Computed values

[PBEsol-1/2] TlAsSe2 [P2_1/c, monoclinic], cell and ions relaxed in r2SCAN+rVV10: theoretical energy band gap = 1.81 eV
[BLYP] cubic Cs2AgBiCl6: theoretical energy band gap = 1.93 eV; vs measured: band gap 2.8 eV (indirect)
[HSE06] CuCd(SeO3)2 [P2_1/c, monoclinic], r2SCAN-optimized structure: theoretical energy band gap = 4.02 eV
[r2SCANh] ordered Ba0.6Sr0.4TiO3 [C2/m, monoclinic]: theoretical energy band gap = 3.04 eV; vs measured: Ba0.6Sr0.4TiO3 (alloy, Pm-3m): optical gap 3.1 eV (ceramic, UV-vis absorption)
[HISS] Nb3Se5Cl7 [P2_1/m, monoclinic], cell and ions relaxed in r2SCAN+rVV10: theoretical energy band gap = 2.45 eV; vs measured: band gap 1.49 eV (monoclinic, 300 K)
[vdW-DF2] matlockite-type BiOI: theoretical energy band gap = 1.19 eV; vs measured: band gap 1.71 eV (powder, optical absorption edge)
[HSE06] barite-type BaCrO4, r2SCAN-optimized structure: theoretical energy band gap = 4.39 eV; vs measured: band gap 2.6 eV
[r2SCANh] La4InSbS9 [P4_12_12, tetragonal]: theoretical energy band gap = 3.27 eV; vs measured: optical gap 2.07 eV
[r2SCAN0] FeOCl [Pmmn, orthorhombic], at the r2SCAN+U+rVV10 geometry: theoretical energy band gap = 4.32 eV; vs measured: band gap 1.9 eV
[r2SCANh] ZnBr2 [I41/acd]: theoretical energy band gap = 4.69 eV
[G0W0 from HSE06] tetragonal CsAuI3 perovskite [I4/mmm], on the r2SCAN+rVV10 structure: theoretical energy band gap = 0.90 eV; vs measured: band gap 1.31 eV
[evGW0] chalcopyrite LiInTe2, cell and ions relaxed in r2SCAN+rVV10: theoretical energy band gap = 2.86 eV; vs measured: band gap 1.46 eV (chalcopyrite)
[HSEsol] alpha-MnMoO4 [C2/m]: theoretical energy band gap = 3.54 eV
[HSE06] claudetite (As2O3) [P21/c]: theoretical energy band gap = 5.37 eV; vs measured: band gap 4.0 eV (monoclinic)
[PBEsol with Hubbard-I f levels] CsCeCdSe3 [Cmcm, orthorhombic], cell and ions relaxed in r2SCAN+rVV10 (remark: probably, if the other bands' is wider than in PBEsol): theoretical energy band gap = 3.20 eV; vs measured: band gap 2.4 eV (orthorhombic)
[AM05] alpha-Sn: theoretical energy band gap = 0.00 eV; vs measured: band gap 0.0 eV (α, 300 K)